Task: estimate the r2SCAN+rVV10 shifted to the HSE06 gap result for hexagonal ordered Ba0.5Sr0.5As [P-62m, no. 189].
Answer: calculated absorption onset relative to the band gap 0.78 eV, direct absorption onset at α = 10 μm⁻¹ 2.13 eV, α_direct at λ = 589 nm 9.0 per μm and η_max of an ideal 0.5 μm thick solar cell (direct transitions only) 14.6 %

In the lab, KYP4O12 (P21) shows a volume of 13.05 Å³/atom (298 K, diffraction).
Task: estimate the r²SCAN result for KYP4O12 [P21].
Answer: mean atomic volume 13.1 Å3/atom

Q: What does r2SCAN shifted to the HSE06 gap give for LaAcO2Te [I4mm]?
A: The n_o(589 nm) is 2.62 and the refractive index at 589 nm for light polarized along c is 2.44.

Task: estimate the r2SCAN+rVV10 result for triclinic C15H14N2OS2 [P-1, no. 2].
Answer: energy separation between the two highest valence bands 0.12 eV